{"formula": "Sr3Mo2O7", "sg": "#71", "xc": "r²SCAN+U", "maximum spin moment within an atomic sphere [μ_B]": 1.01}
{"formula": "Nb2Cr4Si5", "sg": "Ibam", "xc": "DFT (r2SCAN)", "maximum spin moment within an atomic sphere [μ_B]": 1.73, "energy change from the most favourable altermagnetic order to the most favourable competing order [meV per magnetic atom]": -25}
{"formula": "Cs2CaMnBr6", "sg": "#164", "xc": "r²SCAN+U+rVV10", "maximum spin moment within an atomic sphere [μ_B]": 4.56}
{"formula": "SrOsTeO6", "sg": "#149", "xc": "DFT (r2SCAN)", "maximum spin moment within an atomic sphere [μ_B]": 1.08}
{"formula": "CrGeON", "sg": "#123", "xc": "DFT (r2SCAN)", "maximum spin moment within an atomic sphere [μ_B]": 3.09}
{"formula": "CaFe3O5", "sg": "#63", "measured": "ordered moment = 4.124 μB (for Fe, 5 K, neutron powder diffraction)", "xc": "r²SCAN+U", "maximum spin moment within an atomic sphere [μ_B]": 3.87, "energy change from the most favourable altermagnetic order to the most favourable competing order [meV per magnetic atom]": -5.3}
{"formula": "Rb2MnSe2", "sg": "#72", "xc": "r²SCAN+rVV10", "maximum spin moment within an atomic sphere [μ_B]": 4.19}
{"formula": "VCoPt3", "sg": "#15", "xc": "DFT (r2SCAN)", "maximum spin moment within an atomic sphere [μ_B]": 2.12}
{"formula": "Ba5Mo2O10", "sg": "#9", "xc": "r²SCAN+U", "maximum spin moment within an atomic sphere [μ_B]": 0.46, "energy change from the most favourable altermagnetic order to the most favourable competing order [meV per magnetic atom]": -1.5}
{"formula": "CsNaRu2O8", "sg": "#12", "xc": "DFT (r2SCAN)", "maximum spin moment within an atomic sphere [μ_B]": 0.36}
{"formula": "SnTcF6", "sg": "#148", "xc": "DFT (r2SCAN)", "maximum spin moment within an atomic sphere [μ_B]": 1.74}
{"formula": "MgV4O10", "sg": "#2", "xc": "r²SCAN+U", "maximum spin moment within an atomic sphere [μ_B]": 0.68}
{"formula": "V5Ga3", "sg": "I4/mcm", "xc": "DFT (r2SCAN)", "maximum spin moment within an atomic sphere [μ_B]": 1.31, "mean spin-splitting energy over the uppermost 1 eV of the occupied bands [eV]": 0.019, "splitting between spin-up and spin-down bands averaged over the bottom 1 eV of empty states [eV]": 0.013, "max. current spin polarization P_max [%]": 0.0, "energy change from the most favourable altermagnetic order to the most favourable competing order [meV per magnetic atom]": 2.5}
{"formula": "Zr2CoPd", "sg": "#12", "xc": "DFT (r2SCAN)", "maximum spin moment within an atomic sphere [μ_B]": 0.89}
{"formula": "PbMnInBr5", "sg": "#15", "xc": "r²SCAN+U+rVV10", "maximum spin moment within an atomic sphere [μ_B]": 4.43}
{"formula": "CeRhPb", "sg": "#189", "xc": "DFT (r2SCAN)", "maximum spin moment within an atomic sphere [μ_B]": 0.80}